At the MACE-MPA-0 (machine-learned potential) level, Ba2NdIn (Fm-3m) shows a V/N of 39.9 Å³/atom.
According to MACE-MPA-0+D3(BJ) (machine-learned potential), Bi3SbSe6 (R-3m) (remark: without LO-TO splitting) has an ω_max(Γ) of 195 cm^-1.
According to MACE-MPA-0 (machine-learned potential), HfLi8O6 (R-3) (uniaxial strain ε = +3% along [0001]) has a V/N of 9.3 Å³/atom.
At the PBEsol level, Cs2AuSbCl6 (P4/mmm) (at 1 GPa) shows a calculated bandgap of 0.00 eV.
At the PBE level, HfSiO4 (Cmmm) (-1.2% biaxial strain in the (001) plane) shows an E_strain of 4.389 meV/atom and a half-trace of the in-plane stress tensor (compression negative) of -5.502 GPa.
At the PBEsol level, hcp Rh (P63/mmc) shows a V/N of 13.7 Å³/atom. In the lab, Rh (Fm-3m) shows a volume of 13.75 Å³/atom (diffraction).
At the r2SCAN level, a two-dimensional structure of Pd2SeTe (lattice parameters set to Ni2SeTe values) shows a calculated bandgap of 0.00 eV.
According to r2SCANh, tolbachite (copper(II) chloride) (sheared by +4.5% between the [100] and [010] axes) has a highest spin magnetic moment among all atomic sites of 0.593 μ_B. As measured, CuCl2 (C2/m) has an ordered moment of 0.5 μB (for Cu, at 2 K, by neutron diffraction, on a powder).